{"compound": "MoReP2Cl2", "space_group": "P-6m2", "system": "at 1 GPa", "method": "LAK", "density of states N(E) averaged over approximately EF ± 0.2 eV [states/eV per atom]": 0.670}
{"compound": "Ba", "space_group": "Im-3m", "method": "PBE", "elastic constant C44 [GPa]": 10.39, "νH": 0.234, "polycrystalline P-wave velocity [km s⁻¹]": 2.143, "polycrystalline transverse sound velocity [km s⁻¹]": 1.263, "Debye temperature (elastic) [K]": 104.4, "observed": "C44 = 9.5 GPa (300 K, inelastic neutron scattering), Poisson's ratio = 0.28 (bcc, polycrystal, derived from measured elastic moduli), longitudinal speed of sound = 2080 m/s (295 K), transverse speed of sound = 1160 m/s (295 K), Debye temperature = 110 K (bcc)"}